Simulation summary

| Formula | Space group | System | Theory | Remark | Theoretical band gap [eV] | experimental value |
|---|---|---|---|---|---|---|
| cadmium antimonide (CdSb) | Pbca, orthorhombic | - | LDA | doubtful: the gap is so narrow that the bands may be crossed or inverted | 0.0 | band gap = 0.45 eV (298 K) |
| ordered Ge$_{1.5}$Sn$_{1.5}$N$_4$ | Pm, monoclinic | - | vdW-DF-C09 | - | 0.3 | - |
| Sn3TeSe5 | - | sheet | PBEsol | - | 0.5 | - |
| rock-salt tin(II) selenide | Fm$\bar{3}$m, cubic | (110)-oriented surface, 14.9 Å film | r²SCAN | - | 0.0 | bulk SnSe (orthorhombic distorted rock salt): band gap = 0.9 eV (300 K, indirect) |
| BAl2As2Sb | Imm2 | (100) surface, 5.8 Å film | PBEsol | doubtful: the gap is so narrow that the bands may be crossed or inverted | 0.0 | - |
| InSe | Pnnm | - | HSE06@PBE | - | 0.8 | InSe (phase not stated): band gap = 1.3 eV (300 K) |
| VNbO4 | I41md | (110) surface, 7.0 Å film | WC | - | 0.0 | - |
| antimony tribromide (SbBr$_3$) | C2/m, monoclinic | free-standing 2D crystal, 1 layer | PBE+D3(BJ) | - | 2.5 | - |
| SnGe$_2$Se$_2$Te | P3m1, trigonal | - | HSE06 | - | 0.6 | - |
| tetragonal lanthanum vanadate | - | - | PW91 | - | 2.9 | LaVO4 (monoclinic monazite, P21/c): band gap = 3.5 eV (powder) |
| TiGe$_2$O$_6$ | C2, monoclinic | - | HSE06 | - | 5.8 | - |
| Ge$_2$CO$_2$ | I$\bar{4}$m2, tetragonal | - | HSE06@PBE | - | 2.7 | - |
| beta-Ga2O3 | C2/m | (100) surface, 12.1 Å film | PBE | - | 2.0 | bulk Ga2O3 (β, C2/m): optical gap = 4.7 eV (single crystal, (100) face, UV transmission) |
| rhombohedral BiI3 | R-3 | sheet, 2 layers | PBE+D3(BJ) | - | 2.4 | BiI3 (6-layer polytype, R-3): band gap = 2.8 eV (film, 1 layer, scanning tunnelling spectroscopy) |
| Ga6N2As3Sb | Cm | - | LDA | - | 0.0 | - |
| Nb2CS2 | R-3m | sheet, 1 layer | r²SCAN | - | 0.0 | bulk Nb2CS2 (MXene): band gap = 0 eV (a metal, no gap) |
| K$_2$Be$_2$AsP | P$\bar{6}$m2, hexagonal | (11$\bar{2}$0)-oriented surface, 5.7 Å film | PBEsol | - | 1.4 | - |
| Ga$_2$Al$_2$P$_3$As | Cm, monoclinic | - | HSE06@PBE | - | 2.0 | - |
| Ga$_6$TeSe$_3$S$_2$ | Cm, monoclinic | - | HSE06@PBE | - | 1.6 | - |
| ScInN2 | P4/mmm | - | AM05 | - | 0.5 | - |
| Ge2Sb2Te5 | Cm | - | PW91 | - | 0.0 | Ge2Sb2Te5 (amorphous): optical gap = 0.7 eV (optical absorption) |
| β-gallium(II) selenide | - | free-standing 2D crystal, 2 layers | HSE06@PBE | - | 2.3 | GaSe (P63/mmc): band gap = 3.0 eV (film, doped, 2 layers, 77 K, scanning tunnelling spectroscopy) |
| MgSc$_2$Al | Fm$\bar{3}$m, cubic | - | PBEsol | - | 0.0 | - |
| Li4NH | I41/a | - | PBEsol | - | 1.9 | - |